| formula | space group | method | volume per atom [Å³/atom] | observed |
|---|---|---|---|---|
| PaCo3B2 | P6/mmm | r2SCAN | 10.8 | - |
| Fe2As2O7 | P1 | r2SCAN | 15.0 | - |
| TaMoO4 | I41md | r2SCAN | 11.9 | - |
| SrMnO2 | #166 | r²SCAN+U | 13.8 | - |
| MnReBr2Cl4 | C2 | r²SCAN+U | 27.4 | - |
| Na2Ag2F13 | #1 | r2SCAN | 14.3 | - |
| Mn2NiGaSn | P-6m2 | r2SCAN | 16.3 | - |
| CuMnVO4 | #74 | r²SCAN+U | 10.6 | CuMnVO4 (Cmcm): volume 11.67 Å³/atom (293 K, diffraction) |
| CdCl2-type CoCl2 | R-3m | r²SCAN+rVV10 | 20.5 | volume 21.09 Å³/atom (diffraction) |
| Li3Cr2TcO6 | C2/m | r²SCAN+rVV10 | 8.8 | - |
| RbAuAs2 | #64 | r²SCAN+rVV10 | 27.6 | - |
| AcN (actinium mononitride) | #225 | PBE | 21.3 | - |